[r2SCAN] Dy2Al (No. 62): volume = 26.1 Å³ per atom
[r2SCAN] Ac2AgPuO8 (P-1): volume = 15.8 Å³ per atom
[r2SCAN] Pu(HF2)F2 (No. 63): volume = 13.9 Å³ per atom
[r2SCAN+rVV10] Ba2SiP3 (No. 64): volume = 27.4 Å³ per atom
[r2SCAN+rVV10] CsGdS4 (No. 125): volume = 25.6 Å³ per atom
[r2SCAN] MgNiZn4 (No. 51): volume = 14.3 Å³ per atom
[r2SCAN+rVV10] CH4EuNaO7P2 (No. 14): volume = 10.3 Å³ per atom [observed: volume 10.44 Å³/atom (100 K, diffraction)]
[r2SCAN+rVV10] ordered Mg0.5Hg0.5Br2 (No. 166): volume = 28.1 Å³ per atom